First-principles data

With PBEsol, we obtain for orthorhombic PdS2 in Pbca a volume of 19 Å³/atom. Measurements on PdS2 (Pbca) find a volume of 18.99 Å³/atom (diffraction).
Calculations on NaLiBaCa5N2 in Amm2 with PET-OMAD-S (machine-learned potential) yield a volume of 30 Å³/atom.
With GFN1-xTB (tight binding), we obtain for AlInP2 in P-4m2 a volume of 24 Å³/atom.
Calculations on W$_2$Mo in Fmmm with PET-OMAD-S (machine-learned potential) yield a volume of 16 Å³/atom.
Calculations on zinc-blende SiGe in F-43m with PET-MAD-S 1.6 (machine-learned potential) yield a volume of 21 Å³/atom.
With PBE, we obtain for RbSrCl3 in P4/mbm, no. 127 a volume of 35 Å³/atom.
With MACE-MPA-0 (machine-learned potential), we obtain for BaSn in Cmcm a volume of 40 Å³/atom. In experiments on it, the volume is 38.53 Å³/atom (diffraction).
With rev-vdW-DF2, we obtain for Sn2Ge2SSe3 in Pm a volume of 25 Å³/atom.
Calculations on Al in I4/mmm with AM05 yield a volume of 16 Å³/atom. In the lab, Al (Fm-3m) shows a volume of 16.60 Å³/atom (diffraction).
Calculations on TiIrO$_4$ in Cmmm with PET-OMAD-S (machine-learned potential) yield a volume of 11 Å³/atom.
With r2SCAN, we obtain for CsTlCl$_3$ in Fm-3m a volume of 35 Å³/atom.
Calculations on GaAlSb2 in R3m with PET-OMat-S (machine-learned potential) yield a volume of 30 Å³/atom.
Calculations on Sr$_4$HfTiZr$_2$O$_{12}$ in P4/m with r2SCAN yield a volume of 13 Å³/atom.
Calculations on In$_2$Al$_2$P$_3$Sb in Amm2 with PBEsol+D3(BJ) yield a volume of 24 Å³/atom.
Calculations on TiSn$_2$S$_4$Se$_2$ in Cm with LDA yield a volume of 21 Å³/atom.
Calculations on TaNbSe$_8$ in P422 with PBEsol yield a volume of 22 Å³/atom.